Ca3SiO (Imma): theory against experiment

Band gap: calculated: PBEsol 0.00 eV; mTASK 0.98 eV; BEEF-vdW 0.27 eV; M06-SX 0.67 eV; GW (G0W0 from r²SCAN) 0.83 eV; vdW-DF3-opt1 0.00 eV; PBE 0.15 eV; LDA 0.00 eV; MS-B86bl 0.51 eV; mBJ 0.48 eV; LAK 0.46 eV; ωB97X 4.07 eV; HSE06 0.62 eV; r2SCAN 0.32 eV | measured: 0.87 eV (powder, diffuse reflectance)